r2SCAN gives tetragonal Ba₂MgAg₄Sn₃ [#115] a modulus of elasticity in shear of 21.2 GPa, a Young's modulus E of 55.9 GPa, a Poisson's ratio ν of 0.32, a D_calc of 6.79 g/cm³, a bulk modulus −V(∂P/∂V) of 51.5 GPa and a universal anisotropic index of 0.54. r2SCAN+rVV10 gives monoclinic SrSb₂F₁₂ [#5] a modulus of elasticity in shear of 5.8 GPa, a Young's modulus E of 15.5 GPa, a Poisson's ratio ν of 0.35, a D_calc of 4.16 g/cm³, a bulk modulus −V(∂P/∂V) of 16.3 GPa and a universal anisotropic index of 7.2. r2SCAN gives monoclinic potassium ditellurite [#14] a modulus of elasticity in shear of 17.4 GPa, a Young's modulus E of 44.2 GPa, a Poisson's ratio ν of 0.27, a D_calc of 4.24 g/cm³, a bulk modulus −V(∂P/∂V) of 31.7 GPa and a universal anisotropic index of 0.29. r2SCAN+rVV10 gives monoclinic Ba₂SnS₅ [#14] a modulus of elasticity in shear of 20.4 GPa, a Young's modulus E of 51.8 GPa, a Poisson's ratio ν of 0.27, a D_calc of 4.27 g/cm³, a bulk modulus −V(∂P/∂V) of 35.9 GPa and a universal anisotropic index of 0.65. r2SCAN gives tetragonal Sr₂MnRh₃As₄ [#115] a modulus of elasticity in shear of 37.7 GPa, a Young's modulus E of 100 GPa, a Poisson's ratio ν of 0.33, a D_calc of 7.25 g/cm³, a bulk modulus −V(∂P/∂V) of 100 GPa and a universal anisotropic index of 0.45. r2SCAN gives tetragonal NdCoSb₂ [#129] a modulus of elasticity in shear of 41.4 GPa, a Young's modulus E of 105 GPa, a Poisson's ratio ν of 0.26, a D_calc of 7.83 g/cm³, a bulk modulus −V(∂P/∂V) of 73.5 GPa and a universal anisotropic index of 0.06. r2SCAN gives orthorhombic Sr₃Al₂Ge₂ [#71] a modulus of elasticity in shear of 33.1 GPa, a Young's modulus E of 79.4 GPa, a Poisson's ratio ν of 0.20, a D_calc of 3.87 g/cm³, a bulk modulus −V(∂P/∂V) of 43.7 GPa and a universal anisotropic index of 0.17. r2SCAN predicts that tetragonal Zr₄Cu₃P₈ [#115] has a modulus of elasticity in shear of 74.3 GPa, a Young's modulus E of 189 GPa, a Poisson's ratio ν of 0.27, a D_calc of 5.66 g/cm³, a bulk modulus −V(∂P/∂V) of 136 GPa and a universal anisotropic index of 0.10. r2SCAN gives tetragonal FeRhIrPd [#99] a modulus of elasticity in shear of 111 GPa, a Young's modulus E of 288 GPa, a Poisson's ratio ν of 0.29, a D_calc of 13.7 g/cm³, a bulk modulus −V(∂P/∂V) of 233 GPa and a universal anisotropic index of 0.39. r2SCAN gives cubic ZrCoRhAl [#216] a modulus of elasticity in shear of 82.1 GPa, a Young's modulus E of 213 GPa, a Poisson's ratio ν of 0.29, a D_calc of 7.78 g/cm³, a bulk modulus −V(∂P/∂V) of 173 GPa and a universal anisotropic index of 0.11. r2SCAN predicts that tetragonal VCuGa [#107] has a modulus of elasticity in shear of 68.0 GPa, a Young's modulus E of 175 GPa, a Poisson's ratio ν of 0.28, a D_calc of 7.67 g/cm³, a bulk modulus −V(∂P/∂V) of 134 GPa and a universal anisotropic index of 1.2. r2SCAN+rVV10 gives tetragonal Ba₂Ca₂Sb₂O [#139] a modulus of elasticity in shear of 29.5 GPa, a Young's modulus E of 72.7 GPa, a Poisson's ratio ν of 0.23, a D_calc of 4.86 g/cm³, a bulk modulus −V(∂P/∂V) of 45.0 GPa and a universal anisotropic index of 0.68. r2SCAN predicts that tetragonal ScZr₂Ga₂ [#127] has a modulus of elasticity in shear of 67.7 GPa, a Young's modulus E of 168 GPa, a Poisson's ratio ν of 0.24, a D_calc of 6.08 g/cm³, a bulk modulus −V(∂P/∂V) of 106 GPa and a universal anisotropic index of 0.67. r2SCAN predicts that orthorhombic LuFe₄Ge₂ [#58] has a modulus of elasticity in shear of 65.6 GPa, a Young's modulus E of 168 GPa, a Poisson's ratio ν of 0.28, a D_calc of 8.82 g/cm³, a bulk modulus −V(∂P/∂V) of 124 GPa and a universal anisotropic index of 0.72. Measurements on LuFe4Ge2 (ZrFe4Si2-type, P42/mnm) find a bulk modulus of 160 GPa (high-pressure powder x-ray diffraction). r2SCAN predicts that fcc praseodymium [#225] has a modulus of elasticity in shear of 14.7 GPa, a Young's modulus E of 38.3 GPa, a Poisson's ratio ν of 0.30, a D_calc of 6.38 g/cm³, a bulk modulus −V(∂P/∂V) of 31.9 GPa and a universal anisotropic index of 1.4. When it is measured, the density is 6.805 g/cm³ (β, fcc, calculated from cell dimensions). When Pr (P63/mmc) is measured, the Young's modulus is 37.9 GPa and the bulk modulus is 28.7 GPa (298 K). When Pr (dhcp, P63/mmc) is measured, the Poisson's ratio is 0.281 (300 K). When Pr (α, double close-packed hexagonal, P63/mmc) is measured, the shear modulus is 14.7 GPa (300 K). r2SCAN predicts that hexagonal CaTiGe₃ [#194] has a modulus of elasticity in shear of 43.1 GPa, a Young's modulus E of 110 GPa, a Poisson's ratio ν of 0.28, a D_calc of 5.08 g/cm³, a bulk modulus −V(∂P/∂V) of 80.8 GPa and a universal anisotropic index of 0.07.